Simulation summary

PBEsol gives YRuGa2 (Pnma) a lowest optical phonon frequency ω_opt(Γ) of 68 1/cm, a highest Γ-point phonon frequency without LO–TO splitting of 277 1/cm and an Y vibrational wavenumber (in phase with its own images) of 134.5 1/cm. r2SCAN predicts that the (105) surface of Y5AsS4 (Immm) has a vacuum work function of 2.4 eV. HSE06 gives AlGa2N3 (Cmc21, no. 36) (window: 150 450) a wavenumber of the most intense Raman band in the 150–450 cm⁻¹ region at the HSE06 level of 409 1/cm, a HSE06 Raman efficiency of the most intense line between 150 and 450 cm⁻¹ of 5.6 10⁻⁹ per cm and steradian, a total Raman dS/dΩ (HSE06, non-LO modes, 150–450 cm⁻¹) of 13.2 10⁻⁹ per cm and steradian, an area of the dominant Raman band in the 150–450 cm⁻¹ window normalised to the whole-spectrum area, from the HSE06 hybrid functional of 4 % and a HSE06 maximum zone-center phonon frequency without the non-analytical term correction of 724 1/cm. r2SCAN gives PrNiP (P63/mmc) an intraband plasma energy at the r2SCAN level of 3.07 eV, a r2SCAN square-wire resistivity ρ (w = 8 nm, T = 300 K) of 52.5 micro-ohm cm, a phonon-limited resistivity at 77 K from the Ziman formula (r2SCAN) of 7.88 micro-ohm cm, a r2SCAN Drude scattering time τ at room temperature of 9.8 fs, a temperature coefficient of the phonon-limited resistivity at room temperature of 0.369 % per K and a ρ_max/ρ_min over crystal directions in r2SCAN of 3.82. the bands' velocities (r2SCAN, with PBEsol's spin-orbit correction) gives Ge3SbTh2 (Cmmm, no. 65) a ħω_p (r2SCAN, incl. any SOC correction) of 3.77 eV. r2SCAN predicts that the O15Pb5Ti2Zr3(40-1) surface (Cm, no. 8) (remark: perhaps lowered by a distortion) has a surface energy γ of 1.7 J m⁻². r2SCANh gives GeSc2Te4 (R-3m, no. 166) an E_f of -1.0 eV atom⁻¹. r2SCAN+DMFT at 600 K with no U on the anions predicts that CrPSe2S2 (C2/m) has an E(α = 5 μm⁻¹) in DMFT (insulator) of 1.6 eV, a DMFT-calculated solar absorptivity of the insulator at a film thickness of 200 nm of 58 %, a DMFT absorption coefficient at 633 nm of 14.0 per μm, a DMFT reflectance at 633 nm of 30 % and a PM-state gap in the DMFT optical-response calculation of 1.2 eV. HSE06 predicts that InO3Sc (R-3, no. 148) has a net magnetization of 0.0 μB per atom. Boltzmann equation in r2SCAN gives CdTe2Zn (I-42d, no. 122) a r2SCAN BTE coherent share of κ_lat at room temperature of 2.00 %, a r2SCAN Boltzmann-transport lattice thermal conductivity anisotropy (highest/lowest direction) at room temperature of 1.09, a κ_lat along the lowest-conductivity axis (T = 300 K, BTE, r²SCAN) of 5.20 W/(m K), an average phonon linewidth-to-frequency ratio at room temperature from the Boltzmann transport equation with r2SCAN of 1.40 % and a lattice thermal conductivity (κxx + κyy + κzz)/3 at room temperature in r2SCAN of 5.5 W/(m K). In the lab, Cd0.5Zn0.5Te (alloy, F-43m) shows a thermal conductivity of 2.473 W/(m K) (295 K, photopyroelectric diffusivity and effusivity). r2SCAN, from the optical spectrum gives C3Cr2Ta2 (C2/m, no. 12) a free-carrier plasma energy of 2.46 eV. PBEsol gives ilmenite-type CuO3V (R-3, no. 148) (temperature: 300) a PBEsol phonon thermal conductivity in the c direction at room temperature from the Boltzmann transport equation of 2.43 W/(m K).